{"compound": "Hf2ZnIn", "space_group": "#123", "method": "r2SCAN meta-GGA", "calculated VBM–CBM gap [eV]": 0.00}
{"compound": "Ca3Fe4V6O24", "space_group": "P-1", "method": "r²SCAN+U", "calculated VBM–CBM gap [eV]": 2.74}
{"compound": "Li2ReO3", "space_group": "#167", "method": "HSE06 hybrid DFT", "calculated VBM–CBM gap [eV]": 2.54}
{"compound": "Sr3Si4P6", "space_group": "#11", "method": "HSE06 hybrid DFT", "calculated VBM–CBM gap [eV]": 1.20}
{"compound": "InSnO2", "space_group": "R-3m", "method": "r2SCAN meta-GGA", "calculated VBM–CBM gap [eV]": 0.00}
{"compound": "C21H21ClO3Sn", "space_group": "R3", "method": "HSE06 hybrid DFT", "calculated VBM–CBM gap [eV]": 4.36}
{"compound": "Ca3Ni2Sn7", "space_group": "#65", "method": "r2SCAN meta-GGA", "calculated VBM–CBM gap [eV]": 0.00}
{"compound": "Fe2GaO4", "space_group": "#15", "method": "r²SCAN+U", "calculated VBM–CBM gap [eV]": 0.69}
{"compound": "monoclinic K2SnCl6", "method": "HSE06 hybrid DFT", "calculated VBM–CBM gap [eV]": 4.13}
{"compound": "Pm6WO12", "space_group": "#148", "method": "HSE06 hybrid DFT", "remark": "4f levels left out", "calculated VBM–CBM gap [eV]": 4.40}
{"compound": "GaZrF5", "space_group": "#15", "method": "HSE06 hybrid DFT", "calculated VBM–CBM gap [eV]": 4.56}
{"compound": "C11H14N2O4S", "space_group": "P21", "method": "HSE06 hybrid DFT", "calculated VBM–CBM gap [eV]": 4.06}
{"compound": "Na2PuHf2Se6", "space_group": "#12", "method": "r²SCAN+rVV10", "calculated VBM–CBM gap [eV]": 0.00}
{"compound": "LiTlSnSe2", "space_group": "#12", "method": "HSE06 hybrid DFT", "calculated VBM–CBM gap [eV]": 0.90}
{"compound": "C4H2O3", "space_group": "#19", "method": "r²SCAN+rVV10", "calculated VBM–CBM gap [eV]": 3.03}
{"compound": "SrTiSi3O9", "space_group": "#188", "method": "HSE06 hybrid DFT", "calculated VBM–CBM gap [eV]": 5.02}
{"compound": "C16H19ClFN", "space_group": "#2", "method": "HSE06 hybrid DFT", "calculated VBM–CBM gap [eV]": 5.10}
{"compound": "O3-type NaCrS2", "method": "GW (G0W0@r²SCAN)", "calculated VBM–CBM gap [eV]": 2.75}
{"compound": "Ca2TaIr3", "space_group": "P63/mmc", "method": "r2SCAN meta-GGA", "calculated VBM–CBM gap [eV]": 0.00}
{"compound": "AlCl3", "space_group": "#148", "method": "HSE06 hybrid DFT", "calculated VBM–CBM gap [eV]": 6.84}
{"compound": "CdI2-type HfS2", "experimental value": "band gap = 1.9 eV", "method": "HSE06 hybrid DFT", "calculated VBM–CBM gap [eV]": 1.85}
{"compound": "Rb2RhNp2S6", "space_group": "#12", "method": "HSE06 hybrid DFT", "calculated VBM–CBM gap [eV]": 0.98}
{"compound": "SrVO3", "space_group": "#2", "method": "HSE06 hybrid DFT", "calculated VBM–CBM gap [eV]": 3.26}
{"compound": "Cs4RbCa3Br12", "space_group": "#229", "method": "r²SCAN+rVV10", "calculated VBM–CBM gap [eV]": 0.00}
{"compound": "DyFe2PaO8", "space_group": "#119", "method": "HSE06 hybrid DFT", "remark": "4f levels left out", "calculated VBM–CBM gap [eV]": 1.55}
{"compound": "Ba2CaUO6", "space_group": "#12", "method": "r2SCAN meta-GGA", "calculated VBM–CBM gap [eV]": 2.44}
{"compound": "CrHfTe4", "space_group": "#10", "method": "r²SCAN+rVV10", "calculated VBM–CBM gap [eV]": 0.00}
{"compound": "La4FeRu3As4O4", "space_group": "#115", "method": "r2SCAN meta-GGA", "calculated VBM–CBM gap [eV]": 0.00}
{"compound": "Rb2InAt6O18", "space_group": "R-3", "method": "HSE06 hybrid DFT", "calculated VBM–CBM gap [eV]": 0.00}
{"compound": "Sc3PtAg2", "space_group": "#65", "method": "r2SCAN meta-GGA", "calculated VBM–CBM gap [eV]": 0.00}
{"compound": "IrSi3P3", "space_group": "#1", "experimental value": "IrSi3P3 (Cm): smallest direct gap = 1.8 eV (powder, diffuse reflectance)", "method": "HSE06 hybrid DFT", "calculated VBM–CBM gap [eV]": 1.51}
{"compound": "CaGe5Br12", "space_group": "#12", "method": "HSE06 hybrid DFT", "calculated VBM–CBM gap [eV]": 3.03}